Simulation summary

rhombohedral In6O12W [R-3] by DFT (r2SCAN) => cell volume per atom 12.3 Å^3/atom; vs experiment: volume 12.19 Å³/atom (diffraction)